formula & symmetry & case & theory & remark & computed E_gap [eV] & lab value \\
\hline
TaWMo2P4 & Fmm2 & - & PBEsol+DMFT & - & 0.00 & - \\
ordered CaSe0.25Te0.75 & Cmmm, no. 65 & - & WC & - & 1.58 & - \\
Ti3C2Ge & P63/mmc, no. 194 & (0001) in-plane biaxial strain of -0.8% & HSE06 & - & 0.00 & unstrained Ti3C2Ge (MAX phase, P63/mmc): band gap 0 eV (a metal, no gap) \\
B2NP & I-42d, no. 122 & - & HSE06 & - & 3.43 & - \\
Mn4SSe3 & Cm & - & HSE06 & not the ground state & 1.66 & - \\
CoCs2Cl6 & Fm-3m, no. 225 & - & HSE06 & doubtful: the cells may be in different spin or electronic states, so their differences needn't come from the stated change & 0.00 & - \\
cadmium indium sulfide & I-42m, no. 121 & +1.5% shear, axes [001] and [100] & PBE0+SOC & - & 3.00 & unstrained CdIn2S4 (Fd-3m): band gap 2.2 eV (single crystal, 0 K, electrical measurements) \\
Pt5Mn & Cmmm, no. 65 & (010) in-plane biaxial strain of +2%, no out-of-plane cell relaxation & HSE06 & - & 0.00 & - \\